| compound | space group | system | method | remark | theoretical band gap [eV] | measured |
|---|---|---|---|---|---|---|
| OsRuAs4 | P2/m | [001] axis strained uniaxially by +0.75% | GW (G0W0@PBE) | - | 0.88 | - |
| c-Si | - | - | SCC-DFTB (tight binding) | - | 1.27 | band gap = 1.12 eV (diamond cubic, 300 K, absorptance spectroscopy with Tauc analysis) |
| PbGe7 | Pmm2 | +4.5% shear deformation between [100] and [010] | r²SCAN | - | 0.00 | - |
| beta-quartz SiO2 | - | - | vdW-DF2 | - | 5.55 | SiO2 (phase not stated): band gap = 9.0 eV (indirect) |
| ordered MnSe0.5Te0.5 | R-3m | with the lattice vectors of Mn2STe | GGA-PBEsol | - | 0.00 | MnSe0.5Te0.5 (alloy, P63mc): band gap = 2.7 eV (film, UV-visible optical transmission) |
| InAlZnO4 | R3m | - | HSE | - | 3.45 | - |
| Ga5PAs2Sb2 | Cm | - | PBEsol0 | - | 1.28 | - |
| wurtzite CdTe | P6_3mc | - | DFT-LDA | - | 0.67 | CdTe (P63mc): band gap = 1.47 eV (film, UV-Vis absorption) |
| wurtzite AlP | P6_3mc | [11-20] axis strained uniaxially by +1% | GW (G0W0@PBE) | - | 2.60 | unstrained AlP (zincblende, F-43m): band gap = 2.45 eV (298 K, indirect) |
| Ca2Bi2Se5 | P-3m1 | - | HSE | - | 1.38 | - |
| RuIrGeSi | P4mm | +1% (001) biaxial strain | DFT-LDA | - | 0.00 | - |
| ordered Hf0.25Zr0.25Ti0.5O2 | Pm | [010] axis strained uniaxially by +1.5% | HSE06+D3(BJ) | - | 4.20 | - |
| BiSbTe3 | C2/m | - | rVV10 | - | 0.00 | - |
| VO | Cmcm | - | GGA-PBEsol | - | 0.00 | - |
| yellow-phase RbPbI3 | - | - | GGA-PBEsol | - | 2.33 | - |
| ordered Si0.5Ge0.5 | Pmma | - | GW (G0W0@PBE) | - | 0.80 | Si0.5Ge0.5 (alloy, amorphous): optical gap = 1.43 eV (film, hydrogenated a-Si,Ge:H, about 50 at.% Ge, magnetron sputtered, Tauc plot) |
| InGaSe2Te | P3m1 | - | DFT-LDA | - | 0.00 | - |
| Sc2O2Te | I4/mmm | - | PBE0 | - | 1.26 | - |
| Cu3S2Se | P-6m2 | [0001] axis strained uniaxially by -1.2% | rev-vdW-DF2 | - | 0.00 | - |
| MgMnTe2 | P3m1 | - | DFT-LDA | not the ground state | 0.26 | - |
| BN | P63/mmc | +0.5% biaxial strain in the (0001) plane | GLLB-SC | - | 6.43 | unstrained BN (hexagonal, P63/mmc): band gap = 5.96 eV (quasi-direct) |
| GaIn6P7 | R3m | - | GGA-PBE | - | 0.65 | - |
| TlInV2O6 | R3 | - | MS2 | - | 2.57 | - |
| GaB3N2P2 | Imm2 | -0.8% (010) biaxial strain | GFN1-xTB (tight binding) | - | 0.65 | - |
| ordered Ga1.5In0.5O3 | Cm | under 2.5 GPa | WC | - | 1.73 | Ga1.5In0.5O3 (alloy, monoclinic beta-Ga2O3 type (dominant), C2/m): band gap = 4.55 eV (film) |
| SrBiCuS3 | Cmcm | - | BLYP | - | 1.19 | - |
| SnSi5C6 | R3 | +1.6% biaxial strain parallel to (0001), zero out-of-plane strain | HSE06@PBE | doubtful: the k-points may have missed a band edge, or a crossing of bands | 3.41 | - |
| Mo2S3Se | P3m1 | +3.6% uniaxial strain along [11-20] | DFT-LDA | - | 0.51 | Mo2S3Se (alloy, P63/mmc): optical gap = 1.79 eV (1 layer, photoluminescence) |
| Pd2Ge | P6_3/mmc | - | DFT-LDA | - | 0.00 | - |
| A-type Y2O3 | P-3m1 | - | GW (G0W0@PBE) | - | 5.86 | Y2O3 (bixbyite, Ia-3): band gap = 5.5 eV |
| ScCu2GaO4 | P-3m1 | - | LDA+U | - | 1.42 | - |
| 3C-GaP | - | - | HSE06@PBE | - | 2.30 | band gap = 2.25 eV (p-type) |